DFT results

Task: estimate the DFT (PBE) result for iron cobalt boride (Fe₃Co₅B₄) (Amm2).
Answer: length of lattice vector a 7.153 Å, lattice constant b 4.213 Å, lattice constant c 7.021 Å, crystal density 7.933 g/cc, mean distance to the closest neighbouring atom 2.100 Å and shortest bond length from Fe to its first coordination sphere 2.145 Å

Task: estimate the DFT (PBEsol) result for TiGaSb (Fdd2).
Answer: length of lattice vector a 5.256 Å, lattice constant b 9.204 Å, lattice constant c 8.901 Å, crystal density 7.385 g/cc, mean distance to the closest neighbouring atom 2.732 Å and shortest bond length from Ti to its first coordination sphere 2.721 Å

Task: estimate the PBE+D3(BJ) result for Hf₂TiS₃Se₃ (P3m1) (-2.4% biaxial strain in the (0001) plane).
Answer: length of lattice vector a 3.505 Å, lattice constant c 17.70 Å, crystal density 6.508 g/cc, mean distance to the closest neighbouring atom 2.523 Å, shortest bond length from Ti to its first coordination sphere 2.417 Å and maximum first-shell bond length around titanium 2.576 Å

Task: estimate the DFT (PBEsol) result for TaSi2C3 (P3m1).
Answer: length of lattice vector a 3.157 Å, lattice constant c 8.046 Å, crystal density 6.530 g/cc, mean distance to the closest neighbouring atom 1.931 Å, shortest bond length from Ta to its first coordination sphere 2.038 Å and maximum first-shell bond length around tantalum 2.153 Å

Task: estimate the DFT (PBEsol) result for lanthanum manganese silicide (LaMnSi₂) (Cmcm).
Answer: length of lattice vector a 4.107 Å, lattice constant b 17.52 Å, lattice constant c 3.992 Å, crystal density 5.782 g/cc, mean distance to the closest neighbouring atom 2.538 Å and shortest bond length from Mn to its first coordination sphere 2.342 Å
As measured, it has a = 4.191, b = 17.68, c = 4.073 Å (powder X-ray diffraction, on the paper's own axes).

Task: estimate the DFT (PBE) result for barium cadmium bismuth fluoride (BaCdBiF) (P4/nmm) (-1% uniaxial strain along [001]).
Answer: length of lattice vector a 4.722 Å, lattice constant c 9.876 Å, crystal density 7.205 g/cc, mean distance to the closest neighbouring atom 2.877 Å, shortest bond length from Cd to its first coordination sphere 3.035 Å and maximum first-shell bond length around cadmium 3.339 Å

Q: What does DFT (PBEsol) give for tungsten molybdenum carbide (W₃MoC₄) (Imm2)?
A: The length of lattice vector a is 2.898 Å, the lattice constant b is 11.29 Å, the lattice constant c is 5.014 Å, the crystal density is 14.08 g/cc, the mean distance to the closest neighbouring atom is 2.185 Å and the shortest bond length from C to its first coordination sphere is 2.181 Å.

Task: estimate the rev-vdW-DF2 result for orthorhombic SnSe (Pnma) (+1.2% biaxial strain in the (100) plane).
Answer: length of lattice vector a 11.65 Å, lattice constant b 4.259 Å, lattice constant c 4.492 Å, crystal density 5.892 g/cc, mean distance to the closest neighbouring atom 2.775 Å and shortest bond length from Sn to its first coordination sphere 2.775 Å
In the lab, SnSe (orthorhombic Pnma layered) shows a = 11.518, b = 4.162, c = 4.444 Å (295 K, Pnma setting, X-ray diffraction, on the paper's own axes). In the lab, unstrained SnSe (orthorhombic, Pnma) shows a density of 6.18 g/cm³.

Task: estimate the DFT (PBE) result for zirconium niobium nitride (Zr₂NbN₃) (Immm) (+2.4% biaxial strain in the (001) plane).
Answer: length of lattice vector a 3.280 Å, lattice constant b 4.639 Å, lattice constant c 9.466 Å, crystal density 7.317 g/cc, mean distance to the closest neighbouring atom 2.271 Å and shortest bond length from Nb to its first coordination sphere 2.278 Å

Task: estimate the DFT (PBE) result for holmium manganese carbide (Ho₃Mn₁₁C₄) (Cmmm).
Answer: length of lattice vector a 5.167 Å, lattice constant b 8.876 Å and lattice constant c 9.600 Å

Task: estimate the DFT (PBE) result for intermetallic Ni₃Sn₄ (C2/m) (at 6 GPa).
Answer: length of lattice vector a 12.08 Å, lattice constant b 4.028 Å, lattice constant c 5.192 Å, crystal density 8.879 g/cc, mean distance to the closest neighbouring atom 2.569 Å and shortest bond length from Ni to its first coordination sphere 2.515 Å
As measured, Ni3Sn4 (C2/m) has a = 12.214, b = 4.06, c = 5.219 Å (diffraction, on the paper's own axes). As measured, Ni3Sn4 (C2/m) at ambient pressure has a density of 8.65 g/cm³ (298 K).

Task: estimate the r2SCAN+D3(BJ) result for orthorhombic WTe₂ (+2% uniaxial strain along [010]).
Answer: length of lattice vector a 3.485 Å, lattice constant b 6.399 Å, lattice constant c 14.14 Å, crystal density 9.247 g/cc, mean distance to the closest neighbouring atom 2.742 Å and shortest bond length from W to its first coordination sphere 2.700 Å
In experiments on WTe2 (orthorhombic Td, Pmn21), a = 3.496, b = 6.282, c = 14.073 Å (earlier experimental lattice parameter, on the paper's own axes). In experiments on unstrained WTe2 (Pmn21), the density is 9.43 g/cm³.

Q: What does DFT (PBE) give for AuBiSeTe (P3m1) (at 2 GPa)?
A: The length of lattice vector a is 4.376 Å, the lattice constant c is 7.471 Å, the crystal density is 8.209 g/cc, the mean distance to the closest neighbouring atom is 2.775 Å and the mean first-shell distance ⟨R⟩ for the Bi site is 2.898 Å.

Task: estimate the r2SCAN meta-GGA result for Hf₃Si₃N₈ (C2) (at 10 GPa).
Answer: length of lattice vector a 9.088 Å, lattice constant b 7.251 Å, lattice constant c 6.513 Å, crystal density 7.861 g/cc, mean distance to the closest neighbouring atom 1.778 Å and shortest bond length from N to its first coordination sphere 1.684 Å

Task: estimate the PBE+D3(BJ) result for SnSSe (P3m1).
Answer: length of lattice vector a 3.751 Å, lattice constant c 11.85 Å, crystal density 5.283 g/cc and mean distance to the closest neighbouring atom 2.656 Å

Q: What does DFT-LDA give for titanium platinum nickel silicide (TiPtNi₂Si₄) (Pm) (at 10 GPa)?
A: The length of lattice vector a is 5.578 Å, the lattice constant b is 2.876 Å, the lattice constant c is 6.245 Å, the crystal density is 7.834 g/cc and the mean distance to the closest neighbouring atom is 2.334 Å.